Calculated properties

Neutral zinc on the cadmium site in ZnCd3Se4 (space group No. 215) (relative to the pure elements, supercell of 32 atoms) was studied in vdW-DF-cx (remark: doubtful: it includes the strain energy of another functional's geometry), where its defect formation enthalpy ΔH_f equals -0.11 eV. Mn4Fe8CoNi (space group No. 5) was studied in SevenNet-0 (machine-learned potential), where its θ_D from the mean sound velocity equals 444.8 K. Tin at the indium position in Sr6In2NF (space group No. 225) (substitution level 1/8) was studied in r2SCAN meta-GGA (remark: doubtful), where its density of states within about 0.4 eV of the Fermi energy equals 0.571 states/eV per atom. Within HSE06 hybrid DFT, LaCO (space group No. 12) is found to have an a-axis lattice constant of 7.058 Å, a b-axis lattice constant of 3.995 Å and a cell length c of 7.345 Å. Bi2Sb4SeTe8 (space group No. 8) was studied in r2SCAN+D3(BJ), where its theoretical direct band gap equals 0.493 eV. Within PBEsol+D3(BJ), Au5In (space group No. 123) is found to have a density of states within about 0.4 eV of the Fermi energy of 0.330 states/eV per atom. Within DFT-LDA, VNbO4 (space group No. 119) is found to have a density of states within about 0.4 eV of the Fermi energy of 0.538 states/eV per atom, a spin polarization near E_F of 88.15 % and a maximum spin magnetic moment on a single atom of 1.651 μ_B. Within DFT-LDA, SnSi6Ge5 (space group No. 1) (remark: doubtful: it includes the strain energy of another functional's geometry) is found to have a formation energy per atom of 0.16 eV per atom. Within r2SCAN meta-GGA, manganese at the nickel position in Ta3NiS6 (space group No. 182) (substitution level 1/4) is found to have a density of states within about 0.4 eV of the Fermi energy of 0.345 states/eV per atom, a spin polarization near E_F of 13.22 %, a net magnetic moment of the simulation cell (spin only) of 9.175 μ_B and a maximum spin magnetic moment on a single atom of 4.287 μ_B. Within rev-vdW-DF2, CaYPt4Sn2 (11-20) (space group No. 187) (4.5-Å-thick slab) (remark: doubtful) is found to have a density of states within about 0.2 eV of the Fermi energy of 0.582 states/eV per atom. Within DFT (PBEsol), a neutral missing selenium atom (5-fold site) in Ca6YSe8 (space group No. 225) (relative to the pure elements, supercell of 30 atoms) is found to have a defect formation enthalpy ΔH_f of 0.80 eV. Within MACE-MPA-0 (machine-learned potential), a neutral missing gold atom (site 2 of 4) in YTiAu6 (space group No. 25) (relative to the pure elements, supercell of 32 atoms) is found to have a defect formation enthalpy ΔH_f of 1.19 eV. Within MGGAC, a neutral Sr vacancy in SrAg2SeTe (space group P3m1) (30-atom cell) (remark: doubtful) is found to have a net magnetic moment of the simulation cell (spin only) of 0.363 μ_B and a maximum spin magnetic moment on a single atom of 0.052 μ_B. Within HSE06 hybrid DFT, Fe2Pd8Ag (1 0 0) (space group No. 12) (19.8-Å-thick slab) (remark: doubtful: the result may have an error that comes from the set-up or the analysis) is found to have a maximum spin magnetic moment on a single atom of 3.823 μ_B. Within r2SCAN meta-GGA, Hf2ZrCo3 (1 1 0) (space group No. 123) (6.6-Å-thick slab) (remark: doubtful) is found to have a specific surface energy of 2.18 J/m². M'-LuTaO4 was studied in DFT (PBEsol), where its mean atomic volume equals 11.8 Å³ per atom. As measured, it has a volume of 11.92 Å³/atom (diffraction). Ca2CrNbO6 (0 1 0) (space group No. 14) (5.5-Å-thick slab) was studied in HSE06 hybrid DFT (remark: not the ground state), where its maximum spin magnetic moment on a single atom equals 2.397 μ_B. Within BEEF-vdW, a neutral Al vacancy (site 2 of 5) in Ru2Co2PtAl5 (space group P4mm) (40-atom cell) is found to have a density of states within about 0.4 eV of the Fermi energy of 0.573 states/eV per atom and a maximum spin magnetic moment on a single atom of 0.000 μ_B. YTiCu2Pd4 (space group No. 25) was studied in HSE12s, where its density of states within about 0.4 eV of the Fermi energy equals 0.432 states/eV per atom and its energy of mixing ΔE_mix (reference states: YTiPd6 and YTiCu6, both in space group Pmm2) equals -77.41 meV atom⁻¹. Manganese at the phosphorus position (site 2 of 2) in orthorhombic CdP2 (substitution level 1/16) was studied in r2SCAN+rVV10, where its substitution energy equals 2.08 eV. RaTe (space group No. 225) was studied in r2SCAN meta-GGA, where its compression modulus equals 29 GPa. A neutral Ni vacancy (13-fold site) in Ni5Si2 (space group Cccm) (28-atom cell) was studied in r2SCAN meta-GGA, where its average outward relaxation of the first-neighbor shell around the defect equals -0.024 Å and its largest displacement of a host atom equals 0.128 Å. Ni substituting for Au in CrPt6Au (space group P4/mmm) (1 in 4) was studied in r2SCAN+rVV10, where its substitution energy equals -0.36 eV. MgHg3SeTe3 (space group No. 25) was studied in MACE-MPA-0 (machine-learned potential), where its mean atomic volume equals 34.7 Å³ per atom. SiGe (space group No. 91) was studied in HISS, where its theoretical band gap E_g equals 1.19 eV. Measurements on Si0.5Ge0.5 (alloy, amorphous) find an optical gap of 1.43 eV (film, hydrogenated a-Si,Ge:H, about 50 at.% Ge, magnetron sputtered, Tauc plot). In2GeGa2Te5 (space group No. 8) was studied in r2SCAN+SOC, where its density of states within about 0.4 eV of the Fermi energy equals 0.334 states/eV per atom. Tin at the gold position in Nb3Au2 (space group No. 139) (substitution level 1/10) was studied in N12-SX, where its density of states within about 0.4 eV of the Fermi energy equals 0.418 states/eV per atom. Ti2RuNiSb2 (space group No. 122) was studied in DFT (PBEsol), where its compression modulus equals 151 GPa. Within sX-LDA, a 2D sheet of RhGaSe3 (space group No. 11) (1-layer slab) is found to have a CBM depth below vacuum of 4.73 eV. Manganese at the ruthenium position in Ru2PtGa3 (space group No. 123) (substitution level 1/8) was studied in r2SCAN+rVV10, where its density of states within about 0.4 eV of the Fermi energy equals 0.325 states/eV per atom, its spin polarization near E_F equals -12.79 %, its net magnetic moment of the simulation cell (spin only) equals 3.666 μ_B and its maximum spin magnetic moment on a single atom equals 3.561 μ_B. Within HSE06 hybrid DFT, CsRb3Au4 (11-20) (space group No. 166) (11.5-Å-thick slab) is found to have an ionization energy of 3.63 eV. Within r2SCAN meta-GGA, Co2Pd2Ni5 (1 0 0) (space group No. 12) (15.4-Å-thick slab) is found to have a density of states within about 0.2 eV of the Fermi energy of 0.909 states/eV per atom, a spin polarization near E_F of -71.96 % and a maximum spin magnetic moment on a single atom of 2.200 μ_B.